First-principles data

Formula  Symmetry  Case  Method  Remark  Atomic volume [Å³ per atom]  measured
monoclinic BaBiO3  C2/m  +1.5% uniaxial strain along [001]  hybrid DFT (HSE06)  -  17  unstrained BaBiO3 (C2/m): volume 16.51 Å³/atom (diffraction)
trigonal Hf2SnS5Se  P3m1  +1.5% biaxial strain in the (0001) plane  rev-vdW-DF2  -  23  -
Fe2P2O7  C2/m  -  MACE-MPA-0 (machine-learned potential)  doubtful: it relaxed to a cell whose proportions differ from the given one's by over 8%  12  Fe2P2O7 (P21/c): volume 11.11 Å³/atom (298 K, diffraction)
tetragonal DyPtSb  I-4m2  +2% uniaxial strain along [001]  MACE-MPA-0 (machine-learned potential)  -  24  -
SnSi4C  Imm2  -1.2% biaxial strain in the (001) plane  PET-OMAD-S (machine-learned potential)  -  18  -
monoclinic ZnCdGe2P2As2  C2  -  hybrid DFT (HSE06)  -  23  -
trigonal LaAgSeSO8  P3m1  +2.4% biaxial strain in the (0001) plane  DFT-PBEsol  -  16  -
cubic Ti3GaC  Pm-3m  +3% biaxial strain in the (001) plane  hybrid DFT (HSE06)  -  15  -
tetragonal Ca2ZrO4  I4/mmm  -  SevenNet-l3i5 (machine-learned potential)  -  15  -
C2H7ClN4O5  P21/c  at 4 GPa  r2SCAN+D3(BJ)  -  8  -
rhombohedral Nb7Co6  R-3m  -  DFT (r2SCAN)  -  14  -
orthorhombic YAu  Cmcm  -  HSE12s  -  24  YAu (Pm-3m): volume 22.54 Å³/atom (diffraction)
trigonal LaScH2ClI3  P3m1  -  HSE06+D3  -  26  -
Gd9ZnGa2  Cmmm  -  HISS  -  30  -
hexagonal TiCuPd  P6/mmm  -  DFT (r2SCAN)  -  14  -
CuNiO2  I4122  +3% biaxial strain in the (100) plane  HISS  -  10  -
tetragonal K3AsS4  I-42m  -  PET-OMAD-S (machine-learned potential)  -  35  -
rhombohedral Mo2Ru5  R-3m  -  DFT (r2SCAN)  -  14  -
W2Ru5Co  Amm2  -  DFT (r2SCAN)  -  14  -
tetragonal RuFe3Zn4  P4/mmm  -  DFT (r2SCAN)  -  13  -
inverse spinel Mg2TiO4  Imma  +1.5% biaxial strain in the (001) plane  DFT-PBEsol  -  11  -
WRuIr2O8  Cmm2  +1% uniaxial strain along [100]  DFT (r2SCAN)  -  11  -
trigonal MoW2S4Se2  P-3m1  -  r2SCAN+rVV10  -  19  -
rhombohedral ZnNi5  R32  -  DFT-PBEsol  -  11  -
rhombohedral NbMoS4  R3m  at 4.5 GPa  GFN1-xTB (tight binding)  -  16  -
orthorhombic CdHg4SeTe4  Imm2  -  DFT-PBEsol  -  33  -
tetragonal VW4Ge3  I4/mcm  -1.5% biaxial strain in the (001) plane  DFT-PBEsol  -  14  -
orthorhombic Cs3NaTe4  Immm  -0.8% uniaxial strain along [001]  hybrid DFT (HSE06)  -  50  -
C5H10N2O7P2  P-1  at 2 GPa  HSE06+D3  -  8  C5H10N2O7P2 (P-1) at ambient pressure: volume 9.14 Å³/atom (298 K, diffraction)
triclinic Sc4CSeS2  P-1  +2.4% biaxial strain in the (001) plane  PET-OMat-S (machine-learned potential)  -  18  -
A15 V3Ge  -  +1.5% uniaxial strain along [110]  PET-MAD-S 1.6 (machine-learned potential)  -  13  unstrained V3Ge (Pm-3n): volume 13.69 Å³/atom (diffraction)
monoclinic GaNbO4  C2/m  -0.75% uniaxial strain along [100]  DFT-PBEsol  -  12  unstrained GaNbO4 (C2): volume 12.59 Å³/atom (diffraction)